Computed values

## Tl3Ga3SeS2Te3 (space group P1), 3 GPa
PET-OMAD-S+D3(BJ) (machine-learned potential) results
volume: 23 Å³ per atom

## ZrTiW2N2 (space group Amm2)
MACE-MPA-0 (machine-learned potential) results
volume: 13 Å³ per atom

## tetragonal Cu2CdGeSe4
BEEF-vdW results
volume: 25 Å³ per atom

## cubic In2O3, (001) biaxial strain, ε = -1.2%
PET-OMAD-S+D3(BJ) (machine-learned potential) results
volume: 13 Å³ per atom
observed: unstrained In2O3 (Ia-3): volume 12.94 Å³/atom (diffraction)

## Ni5Sn (space group Cmmm)
DFT-LDA results
volume: 11 Å³ per atom

## V4AuGa (space group Cmmm)
MACE-MPA-0 (machine-learned potential) results
volume: 15 Å³ per atom

## Pb6CdSe7 (space group I4/mmm), (110) biaxial strain, ε = -0.5%
MACE-MPA-0 (machine-learned potential) results
volume: 29 Å³ per atom

## SiC (space group I212121), -1% biaxial strain in the (001) plane
non-SCC DFTB (tight binding) results
volume: 12 Å³ per atom
observed: unstrained SiC (R3m): volume 10.33 Å³/atom (diffraction)

## ScTi2InC (space group P4/mmm)
r²SCAN results
volume: 16 Å³ per atom

## Cs2SeF2Cl4 (space group I4/mmm), uniaxial [110] strain of +1.5%
r²SCAN results
volume: 29 Å³ per atom

## HfFeGa5 (space group P4/mmm), uniaxial [100] strain of -1.2%
GGA-PBEsol results
volume: 15 Å³ per atom

## Ba2TaO4 (space group I4/mmm), at 2 GPa
GGA-PBEsol results
volume: 15 Å³ per atom